With r²SCAN+D3(BJ), we obtain for HfCd in P4/nmm a volume of 20.9 Å³ per atom.
In the lab, PbS0.5Se0.5 (alloy, Fm-3m) shows a band gap of 0.33 eV (300 K). With HSE06 hybrid DFT, we obtain for rhombohedral Pb2SSe in #166 a calculated widest gap near the Fermi level of 0.849 eV and a calculated gap between filled and empty levels of 0.849 eV.
Calculations on a F(O) center (next to 3 Si) in orthorhombic SnSi3O8 in #65 (1/32 substitution) with GGA-PBEsol yield a lattice constant a of 6.028 Å, a lattice constant b of 6.330 Å, a lattice constant c of 5.714 Å, a mean distance from the doped site to its 3 nearest neighbours of 2.070 Å and a change in volume per atom of 2.284 %.
Calculations on S substituting for N (site 3 of 3) in Ti3Nb2N5 in C2/m (1 in 15) with SevenNet-l3i5 (machine-learned potential) yield a substitution energy of 1.38 eV.
With GGA-PBE, we obtain for a Bi(Ge)^{0} center in a sheet of GeBi2Te4 (supercell of 28 atoms at an in-plane biaxial strain of +1%) (remark: doubtful) a work function of 4.42 eV.
Calculations on a sheet of CdAsO3 with PET-OMat-S+D3(BJ) (machine-learned potential) yield a mean in-plane Young's modulus of the sheet of 43.61 N/m.
Calculations on the (110) surface of LiAg2Cd in Fm-3m (6.9 Å film) with PBEsol+D3(BJ) (remark: doubtful) yield a density of states within about 0.2 eV of the Fermi level of 0.378 states/eV per atom.
Calculations on a Ga(Cd) center in rhombohedral PtCdF6 in #148 (1/4 substitution) with HSE06@PBE (remark: doubtful) yield a net spin moment of the cell of 1 μB.
As measured, In2O3 (Ia-3) has an ionisation energy of 8.15 eV. With GGA-PBEsol, we obtain for the (010) surface plane of Rh2O3(II)-type In2O3 (t_film = 8.3 Å) an ionization potential of 6.40 eV.
Calculations on a neutral Ta vacancy in TaAl in R-3m (32-atom cell, Ta-rich) with MACE-MPA-0 (machine-learned potential) yield a formation energy of 2.01 eV.
Calculations on the (11-20) surface plane of hexagonal CuNi in #187 (t_film = 4.9 Å) with GGA-PBEsol yield a net magnetic moment of 0.21 μB per atom.
Calculations on the (110) surface of zinc-blende GaSb in F-43m (13.2 Å film) with rev-vdW-DF2 (remark: doubtful: it includes the strain energy of another functional's geometry) yield a surface energy of 0.56 J/m².
Calculations on a Sn(In) center in rhombohedral InSbNi2O6 in #146 (1/4 substitution) with DFT-LDA (remark: doubtful) yield a net spin moment of the cell of 0.424 μB and a largest spin moment on one atom of 1.356 μB.
Calculations on PdZnAl4 in I422 with GGA-PBE yield a volume of 16.3 Å³ per atom.
Calculations on a Cl(O) center (2-fold site) in orthorhombic TiO2 in #62 (1/16 substitution) with GGA-PBE yield a lattice constant a of 6.071 Å, a lattice constant b of 3.823 Å, a lattice constant c of 8.815 Å, a mean distance from the doped site to its 2 nearest neighbours of 2.421 Å and a change in volume per atom of 0.136 %.
With PET-MAD-S 1.6 (machine-learned potential), we obtain for Li2LuBiS4 in C2/m a lowest optical phonon at the zone centre (negative if imaginary) of 61.30 cm⁻¹.
Calculations on the (010) surface of TiW in Cmmm (6.8 Å film) with GGA-PBE yield a mean distance to the nearest neighbour of 2.700 Å, a distance between the film's outermost nuclei of 4.606 Å and a shortest distance between two atoms of 2.654 Å.
In experiments on AlScO3 (Pnma), the volume is 9.30 Å³/atom (293 K, diffraction). Calculations on rhombohedral AlScO3 in #161 with GGA-PBEsol yield a volume of 9.7 Å³ per atom.
Calculations on the (0001) surface plane of hexagonal SnMn3 in #194 (t_film = 4.2 Å) with DFT-LDA yield a work function of 4.44 eV.
With GGA-PBEsol, we obtain for the (11-20) surface plane of rhombohedral CoPtO2 in #166 (t_film = 4.2 Å) a mean distance to the nearest neighbour of 1.864 Å, a distance between the film's outermost nuclei of 2.779 Å and a shortest distance between two atoms of 1.826 Å.
With GGA-PBE, we obtain for a Nb(Mo) center in orthorhombic MoW2Si6 in #21 (1/4 substitution) (remark: doubtful: it includes the strain energy of another functional's geometry) a substitution energy of -0.37 eV.
Calculations on the (010) surface plane of orthorhombic TiSiO4 in #65 (t_film = 9.4 Å) with PBE+U yield an ionization potential of 7.16 eV.
With GGA-PBEsol, we obtain for orthorhombic LiNaH4N2 in #43 (remark: doubtful: the cell and its end members may not have kept one structure) an energy of mixing from NaH2N and LiH2N in the Fddd structure of 14.06 meV/atom.
With GFN1-xTB (tight binding), we obtain for monoclinic SnGeSi10 in #6 a longitudinal speed of sound in a polycrystal of 6.915 km/s, a transverse speed of sound in a polycrystal of 3.788 km/s and an elastic Debye temperature of 443.3 K.